DFT results

At the DD-r2SCANH level, the manganese aluminum fluoride MnAlF5 [Immm] shows a computed band gap of 9.62 eV.

At the PET-OMat-S (machine-learned potential) level, the titanium aluminum carbide Ti2AlC [R-3m] (-1.5% biaxial (11-20) strain at constant perpendicular cell length) (remark: without LO-TO splitting) shows a top zone-centre optical mode of 673 cm⁻¹.

According to HSE06, the scandium indium sulfide ScInS3 [P21/m] has a computed band gap of 2.71 eV.

At the PBEsol level, Ti5Ir [P4/mmm] shows a ΔEf of -0.31 eV per atom.

According to SevenNet-0 (machine-learned potential), the iron palladium rhodium germanide FePdRhGe [F-43m] has a ΔEf of -0.32 eV per atom.

At the LDA level, Zn3S2Se [R3m] shows a cell volume per atom of 19.7 Å^3/atom.

According to HSE06, Ca2CrSbO6 [C2/m] has a magnetic moment of 0.30 μB per atom. When Ca2CrSbO6 (P21/c) is measured, the saturation moment per atom is 0.235 μB (polycrystal, 2 K, magnetization).

At the SevenNet-0 (machine-learned potential) level, CsBrF2 [Pnnm] (remark: doubtful: it relaxed to a cell whose proportions differ from the given one's by over 8%) shows a cell volume per atom of 29.2 Å^3/atom.

At the PBEsol level, the Sr-Mg-Li compound Sr2MgLi [P4mm] shows a basal-plane resistivity scaling figure of merit (ρ0λ) of 23.40 10⁻¹⁶ Ω m², a ρ0 × λ (∥ c) of 31.25 10⁻¹⁶ Ω m², a VRH Poisson's ratio of 0.210, a polycrystalline P-wave velocity of 3.646 km s⁻¹, a S-wave velocity of the polycrystalline material of 2.208 km s⁻¹ and a Debye temperature (elastic) of 221.2 K.

At the HSE06+D3(BJ) level, ordered Ti0.5Zr0.5S2 [Cm] shows a cell volume per atom of 20.0 Å^3/atom.

According to r2SCAN, ordered In0.5Al0.5N [Pmn21] (uniaxial [010] strain of -1.6%) has an elastic strain energy of 2.613 meV/atom and a uniaxial stress (+ tensile, − compressive) of -4.019 GPa.

According to r2SCAN+D3(BJ), the silver scandium indium telluride Ag3ScIn2Te6 [C2] (remark: doubtful) has a one-third of the trace of the high-frequency dielectric tensor of 8.565 and an orientationally averaged refractive index in the long-wavelength limit of 2.927.